Simulation summary

HSE06 hybrid DFT run on tin hafnium molybdenum sulfide SnHfMoS6 [#156], pressure: 6 GPa finished: calculated band gap = 0.00 eV
PBEsol+DMFT run on iron cobalt telluride FeCo2Te4 [#12] finished: max. long-lived d moment (PM state) = 0.679 Bohr magnetons, max. instantaneous d moment = 1.756 Bohr magnetons, QP mass enhancement = 1.636
HSE06+D3(BJ) run on SbTeSe4 [#5] (remark: doubtful: it includes the strain energy of another functional's geometry) finished: formation energy = -0.04 eV per atom
DD-r2SCANH run on LiAgAlInS4 [#82] finished: calculated band gap = 3.66 eV
MS0 run on Sr4SiGeO8 [#65] finished: calculated band gap = 3.95 eV
DFT-LDA run on bismuth telluride Bi2Te3 [#164], (0001)-plane biaxial strain: -2% finished: m_e* = 0.11 m_0; vs measured: unstrained Bi2Te3 (tetradymite, R-3m): electron mass = 0.58 m_e (density-of-states)
HSE06 hybrid DFT run on Zn5STe4 [I-4] finished: E_onset (α = 10 μm⁻¹) = 3.383 eV, power reflection coefficient at 589 nm = 22.69 %, real part of the complex refractive index at 589 nm = 2.819, k at 589 nm = 0.002, real part of the complex refractive index at 193 nm = 1.925, k at 193 nm = 2.165
r2SCAN meta-GGA run on tetragonal TlInTe2 finished: B_0 = 23 GPa; vs measured: bulk modulus = 19.4 GPa (tetragonal TlSe-type (B37), powder, high-pressure synchrotron XRD)
r2SCAN+D3(BJ) run on C6H10Cl4N4Pt [#2] finished: average volume per atom = 12.3 Å³/atom; vs measured: volume = 12.15 Å³/atom (293 K, diffraction)
DFT-LDA run on cadmium zinc telluride Cd3Zn4Te7 [#8] finished: calculated band gap = 0.65 eV
LAK run on B6P3BiSb2 [P3m1] finished: calculated minimum vertical band gap = 0.514 eV
MACE-MPA-0 (machine-learned potential) run on Ba3P2O2Se6 [#164] finished: formation energy = -1.54 eV per atom